First-principles data

When BiCuSeO (space group P4/nmm) (at 7.5 GPa) is calculated with r2SCAN, the cell volume per atom is 16 A^3/atom.
When ordered Hf$_{0.5}$Zr$_{0.5}$O$_{2}$ (space group P$\bar{4}$m2) (-1.5% biaxial strain in the (001) plane) is calculated with PBE, the theoretical min. direct gap is 4.438 eV.
We ran PBE on Fe3Co3Ni4 (space group P4mm) (-1% uniaxial strain along [001]) and found that its mean transverse normal strain is 0.343 %.
When wurtzite MgO (+1.5% biaxial strain in the (11-20) plane) is calculated with MACE-MPA-0 (machine-learned potential) (remark: without LO-TO splitting), the highest Γ-point phonon frequency is 505 cm⁻¹. In the lab, unstrained MgO (rocksalt, Fm-3m) shows a highest zone-centre phonon of 396 cm⁻¹ (single crystal, 300 K, infrared spectroscopic ellipsometry).
We ran PBEsol on CdMn2SiO6 (space group P-3m1) (remark: not the ground state) and found that its a is 3.442 Å, its unit cell dimension c is 10.56 Å, its density is 5.309 g/cc and its average nearest-neighbor distance ⟨d$_{NN}$⟩ is 1.882 Å.
When ordered Cs$_{0.5}$Na$_{0.5}$F (space group P4/mmm) is calculated with r2SCAN+D3(BJ), the theoretical energy gap is 4.7 eV.
We ran PBEsol on O$_{6}$ScY$_{3}$ (space group P3m1) and found that its density is 5.346 g/cc, its average nearest-neighbor distance ⟨d$_{NN}$⟩ is 2.205 Å, its a is 3.581 Å, its unit cell dimension c is 11.40 Å and its average distance from the Y site to its first coordination shell is 2.299 Å.
We ran PBE on Al$_{3}$NiRu (space group I4mm) (at 5 GPa) and found that its N(E) within ~0.2 eV of E$_{F}$ is 0.316 states/eV per atom.
We ran Buckingham (force field) on rutile TiO2 (space group P42/mnm) (+1.2% uniaxial strain along [001]) and found that its cell volume per atom is 10 A^3/atom. When unstrained TiO2 (P42/mnm) is measured, the volume is 10.41 Å³/atom (diffraction).
When a nanosheet of HfSe$_{2}$ (on the lattice of HfS2) is calculated with r2SCAN, the electron affinity is 5.0 eV.
We ran LDA on ordered Ga$_{0.75}$Al$_{0.25}$P (space group R3m) and found that its theoretical min. direct gap is 1.674 eV.
When AsGaIn$_{2}$Sb$_{2}$ (space group Imm2) is calculated with PBE, the cell volume per atom is 32 A^3/atom.